Computed values

With GW (G₀W₀@r²SCAN), we obtain for C4H12I4N2 (P-1) (pressurized to 3 GPa) a calculated energy gap of 3.5 eV.
Calculations on ZrHf2Se4Te2 (P-3m1) ((0001) plane strained biaxially by +1%) with rev-vdW-DF2 yield a calculated energy gap of 0.0 eV.
With r2SCAN, we obtain for Ta4Nb4Mo (I4/mmm) a calculated energy gap of 0.0 eV.
With DD-PBE0, we obtain for Cd3PbS2Se2 (R3m) a calculated energy gap of 1.8 eV.
With sX-LDA, we obtain for Mg2Ga2S5 (P-3m1) (+1% biaxial strain in the (0001) plane) a calculated energy gap of 1.9 eV.
Calculations on Hf2TiVO8 (Immm) with PBEsol yield a calculated energy gap of 0.0 eV.
With optPBE-vdW, we obtain for Al2CaSb (P4/mmm) (at the lattice parameters of CaIn2Sb) a calculated energy gap of 0.0 eV.
With HSE06, we obtain for CoTaZrSi2 (I-4m2) a calculated energy gap of 0.0 eV.
With r2SCAN, we obtain for rutile-type SiO2 a calculated energy gap of 6.5 eV. In experiments on SiO2 (P42/mnm), the optical gap is 8.75 eV (single crystal, 290 K, optical absorption threshold).
With PBE0, we obtain for GaNaTe2 (P-4m2) ((001) plane strained biaxially by +0.5%) a calculated energy gap of 1.8 eV.
With PBEsol+U, we obtain for MgNdNi2P2 (P-3m1) a calculated energy gap of 0.0 eV.
Calculations on AsCl5 (P63/mmc) (at the lattice parameters of SbCl5) with HSE06+D3 yield a calculated energy gap of 2.9 eV.
Calculations on ZnAg2Cu3 (Cmmm) (at the lattice parameters of Au3Ag2Zn) with r2SCAN yield a calculated energy gap of 0.0 eV.
Calculations on MgCd2Zn2O5 (P1) (-3% biaxial strain in the (001) plane) with vdW-DF yield a calculated energy gap of 0.7 eV.
Calculations on C2H6Hg (P21/c) with GW (G₀W₀@HSE06) yield a calculated energy gap of 6.5 eV.
Calculations on Zn2Pb2SeTe3 (P-4m2) with HSE06 yield a calculated energy gap of 0.6 eV.
With OFR2, we obtain for Hg5ZnSe5Te (P3) a calculated energy gap of 0.0 eV.
With DD-r²SCANH, we obtain for NiBaF6 (R-3m) a calculated energy gap of 5.9 eV.
With PBEsol+DMFT, we obtain for Ti4O5 (I4/m) ((100) plane strained biaxially by +2%) a calculated energy gap of 0.0 eV.
With PBEsol, we obtain for SnV (I4/mmm) a calculated energy gap of 0.0 eV.
Calculations on Pt2Sn5 (R-3m) with HISS+SOC yield a calculated energy gap of 0.0 eV.
Calculations on Sn3Ge3STe5 (Cm) with M05-2X (remark: doubtful) yield a calculated energy gap of 2.1 eV.
With LDA, we obtain for BaIrF6 (R-3m) (+3% uniaxial strain along [11-20]) a calculated energy gap of 0.0 eV.
Calculations on Ag3PS4 (Pmn21) (+6.75% [001]/[010] shear strain) with r2SCAN yield a calculated energy gap of 1.5 eV. Measurements on unstrained Ag3PS4 (Pmn21) find a band gap of 2.43 eV (powder, diffuse reflectance).